First-principles data

Q: What does r²SCAN+rVV10 give for Cs$_{3}$Ga$_{2}$Mo$_{3}$Te$_{7}$ in C2/m, monoclinic?
A: The volume is 34.7 Å³/atom.

Task: estimate the r²SCAN result for Sn$_{3}$Nb$_{5}$O$_{15}$ in Cm, monoclinic.
Answer: volume 14.1 Å³/atom

Q: What does r²SCAN+U give for CrTiSbO6 in Cmm2?
A: The volume is 10.7 Å³/atom.

Task: estimate the r²SCAN result for Ti$_{5}$C$_{4}$N in Cmcm, orthorhombic.
Answer: volume 10.0 Å³/atom

Task: estimate the r²SCAN+rVV10 result for La$_{29}$As$_{24}$Te$_{4}$Se$_{3}$ in I4/mmm, tetragonal.
Answer: volume 29.7 Å³/atom

Q: What does r²SCAN give for La$_{2}$Be$_{31}$Si$_{2}$ in P$\bar{3}$, trigonal?
A: The volume is 10.1 Å³/atom.

Q: What does r²SCAN give for HfNb$_{4}$Si$_{2}$Sb in C2/m, monoclinic?
A: The volume is 17.4 Å³/atom.

Q: What does HSE06 give for HfSi$_{2}$N$_{4}$ in P$\bar{3}$m1, trigonal?
A: The volume is 11.5 Å³/atom.

Task: estimate the r²SCAN result for Zr4Ta9C11 in P1.
Answer: volume 12.6 Å³/atom

Task: estimate the r²SCAN result for Sc$_{3}$Cu$_{2}$ZnN in Fd$\bar{3}$m, cubic.
Answer: volume 14.7 Å³/atom

Q: What does r²SCAN give for Lu$_{3}$Co$_{34}$Ga$_{33}$ in P4/m, tetragonal?
A: The volume is 12.2 Å³/atom.

Q: What does r²SCAN give for brizziite (NaSbO$_{3}$)?
A: The volume is 13.0 Å³/atom.
In experiments on it, the volume is 12.92 Å³/atom (diffraction).

Q: What does r²SCANh give for Ga$_{16}$Al$_{15}$Ge$_{2}$As$_{31}$ in R3m, rhombohedral?
A: The volume is 22.8 Å³/atom.

Q: What does r²SCANh give for Ca$_{23}$YPaW$_{7}$O$_{48}$ in P$\bar{1}$, triclinic?
A: The volume is 13.0 Å³/atom.

Task: estimate the r²SCAN+D4 result for CuSb2Te in R-3m.
Answer: volume 28.0 Å³/atom

Q: What does r²SCAN give for InAl4 in R-3m?
A: The volume is 18.3 Å³/atom.

Q: What does r²SCAN+rVV10 give for ordered Cs$_{0.5}$Rb$_{0.5}$Se in P$\bar{6}$2m, hexagonal?
A: The volume is 41.2 Å³/atom.

Q: What does r²SCAN give for KSr15MgAl7Nb8O46(O2) in Cm?
A: The volume is 12.0 Å³/atom.

Task: estimate the HSE06 result for KYCdTe$_{3}$ in Cmcm, orthorhombic.
Answer: volume 35.4 Å³/atom

Task: estimate the HSE06 result for Cs8Pb7SnO12 in Pm.
Answer: volume 29.1 Å³/atom

Q: What does HSE06 give for BaCu$_{2}$O$_{4}$ in I4$_{1}$/a, tetragonal?
A: The volume is 13.2 Å³/atom.

Q: What does r²SCAN+rVV10 give for LiAlTe$_{2}$ in I$\bar{4}$2d, tetragonal?
A: The volume is 29.6 Å³/atom.

Task: estimate the r²SCAN result for BiReO$_{4}$ in C2/c, monoclinic.
Answer: volume 13.3 Å³/atom
Experimentally, BiReO4 (Cmcm) has a volume of 13.20 Å³/atom (diffraction).

Q: What does r²SCANh give for Y$_{11}$MnGa$_{20}$O$_{48}$ in C2, monoclinic?
A: The volume is 11.4 Å³/atom.

Q: What does HSE06 give for tetragonal In$_{2}$S$_{3}$?
A: The volume is 24.0 Å³/atom.
Experimentally, it has a volume of 23.49 Å³/atom (293 K, diffraction).

Q: What does r²SCANh give for YHf2ZrN5 in Cmcm?
A: The volume is 12.6 Å³/atom.

Q: What does r²SCAN give for MnFe$_{3}$Al$_{4}$ in P4/mmm, tetragonal?
A: The volume is 13.0 Å³/atom.

Task: estimate the r²SCAN+U result for Zn$_{3}$V$_{5}$O$_{15}$ in P$\bar{1}$, triclinic.
Answer: volume 13.0 Å³/atom

Q: What does r²SCAN give for Sc$_{8}$Mg$_{4}$Hf$_{4}$As$_{15}$Te in P4mm, tetragonal?
A: The volume is 20.8 Å³/atom.

Q: What does r²SCAN give for La$_{2}$ScZr$_{4}$S$_{10}$ in Cm, monoclinic?
A: The volume is 21.2 Å³/atom.

Q: What does r²SCAN give for RbScF$_{4}$ in Pmmn, orthorhombic?
A: The volume is 16.5 Å³/atom.

Q: What does r²SCAN+rVV10 give for Ca$_{2}$ThBrF$_{5}$ in R$\bar{3}$m, rhombohedral?
A: The volume is 16.8 Å³/atom.